Simulation summary

Crystal & Space group & Case & Theory & Calculated bandgap energy [eV] & lab value \\
\hline
BeCd3Se4 & P-43m & - & HSE06 hybrid DFT & 2.10 & - \\
TaCuAl & P-62m & lattice parameters set to TaIrAl values & HSE06 hybrid DFT & 0.00 & - \\
Cd3Zn3Se2Te4 & Cm & on the lattice of Cd3Zn3S2Te4 & r²SCAN+D3(BJ) & 0.89 & - \\
Pb3CdTe4 & Pmmm & - & MN12-SX & 0.40 & - \\
Ir3InAl2 & P4/mmm & lattice parameters set to Ni3InAl2 values & HSE06 hybrid DFT & 0.00 & - \\
CsNbBr6 & R-3m & - & SCAN+rVV10 & 1.48 & - \\
LiBrF2 & R-3m & - & DD-RSH-CAM & 4.74 & - \\
Mg2Zn2STe3 & Pmm2 & +1% uniaxial strain along [100] & GGA-PBEsol & 1.10 & - \\
ordered In0.75Al0.25Sb & Pmm2 & - & GW (G0W0@HSE06) & 0.91 & - \\
BaAu2AlGe & F222 & - & r²SCAN+rVV10 & 0.00 & - \\
wurtzite-derived Zn2PN3 & - & +2% axial strain along [100] at fixed cross-section & HSE06 hybrid DFT & 4.04 & unstrained Zn2PN3 (Cmc21): band gap 3.8 eV (powder, 295 K, diffuse reflectance) \\
Zn2SnO4 & I-42m & - & vdW-DF & 1.21 & - \\
ScCd3AlO6 & R3m & at 16 GPa & DFT-LDA & 0.61 & - \\
Mg3ZnO4 & Cmmm & at 2 GPa & DFT-LDA & 3.51 & - \\
SrO2 & Cmcm & +0.75% uniaxial strain parallel to [001] & GW (G0W0@HSE06) & 5.76 & - \\
ordered Ta0.5Nb0.5BiO5 & Amm2 & - & N12 & 1.44 & - \\